Simulation summary

formula & space group & system & theory & remark & result & experiment \\
\hline
B2 ZrRu & Pm-3m & - & DFT (PBEsol) & without LO-TO splitting & maximum zone-center phonon frequency (no LO-TO splitting) 190 cm-1 & - \\
L12 NbIr3 & - & - & PET-OMAD-S (machine-learned potential) & - & B0 304 GPa & - \\
ordered In0.5Al0.5N & R-3m & shear strain of +3.38% between the [1-100] and [0001] directions & PET-OMAD-S (machine-learned potential) & - & strain energy 4.395 meV/atom; stress in shear 3.964 GPa & - \\
rorisite (CaFCl) & P4/nmm & - & PBE+D3 & - & calculated smallest direct gap 5.630 eV & - \\
MgGeN2 & R3m & - & r²SCAN+rVV10 & doubtful: it includes the strain energy of another functional's geometry & formation energy -0.6 eV per atom & - \\
alpha-NiS & P63/mmc & - & PET-OMat-S (machine-learned potential) & - & G_VRH 17.52 GPa; Young's modulus (Voigt–Reuss–Hill average) 50.29 GPa; elastic constant C11 163.1 GPa; elastic constant C12 116.8 GPa; elastic constant C13 106.8 GPa; elastic constant C33 177.1 GPa & - \\
NaSn & P4/mmm & - & DFT (PBEsol) & - & V/N 25 Å³ per atom & NaSn (I41/acd): volume = 29.73 Å³/atom (diffraction) \\
Li2Zn2AsP & P-4m2 & - & DFT (LDA) & - & calculated band gap 0.8 eV & - \\